Calculated properties

Task: estimate the MACE-MPA-0 (machine-learned potential) result for Hf4FeZn in P4/mmm (remark: without LO-TO splitting).
Answer: highest zone-center phonon frequency 170 cm-1

Q: What does PET-OMat-S (machine-learned potential) give for NbMo2Pt2Ge6 in Cm (remark: without LO-TO splitting)?
A: The highest zone-center phonon frequency is 237 cm-1.

Q: What does CHGNet 0.3.0+D3(BJ) (machine-learned potential) give for C5H10CdN4O4S2 in P2_12_12_1 (under 4 GPa pressure)?
A: The lowest optical phonon at the zone centre (negative if imaginary) is 22.52 cm⁻¹.

Q: What does PBEsol give for Mg2Be2S3Te in Pmmm?
A: The formation energy is -0.7 eV/atom.

Q: What does r²SCAN give for pyrochlore Lu2V2O7 in Fd-3m (at 6 GPa)?
A: The spin polarisation near the Fermi level is 99.97 % and the largest spin moment on one atom is 1.005 μB.
Experimentally, Lu2V2O7 (Fd-3m) at ambient pressure has an ordered moment of 0.95 μB (powder, for V, 5 K, SQUID saturation moment per V).

Task: estimate the vdW-DF3-opt2 result for Zn2SnPbAs2Sb2 in P1 (remark: doubtful: it includes the strain energy of another functional's geometry).
Answer: formation energy 0.0 eV/atom

Task: estimate the HSE06 result for ZnIn4P4Se in R3m.
Answer: theoretical smallest direct gap 1.405 eV

Task: estimate the PET-OMat-S (machine-learned potential) result for Mg2Zn2S2TeSe in Pm.
Answer: formation energy -0.9 eV/atom

Task: estimate the r²SCAN result for MgYRh2Sn2 in P-3m1 (constrained to the MgYRh2Ge2 lattice).
Answer: elastic constant C33 188.1 GPa, elastic constant C44 87.03 GPa, Poisson's ratio (Hill average) 0.331, longitudinal speed of sound in a polycrystal 5.436 km/s, transverse speed of sound in a polycrystal 2.734 km/s and elastic Debye temperature 352.0 K

Task: estimate the PBEsol result for AlGeTaO6 in P4_2nm.
Answer: volume 10 Å³/atom

Task: estimate the HSE06 result for Cd3Zn2Te5 in Cm ((100)-plane biaxial strain: +1.6%, cell clamped out of plane) (remark: doubtful: the k-mesh, or the interpolation on it, may be too coarse).
Answer: theoretical band gap 1.6 eV
In experiments on Zn0.40Cd0.60Te (alloy, F-43m), the band gap is 1.84 eV (film, 4.5 K, exciton photoluminescence plus binding energy).

Q: What does LDA give for GaS in R-3m (+2.4% [11-20] uniaxial strain)?
A: The volume is 21 Å³/atom.
In experiments on unstrained GaS (P63/mmc), the volume is 21.57 Å³/atom (diffraction).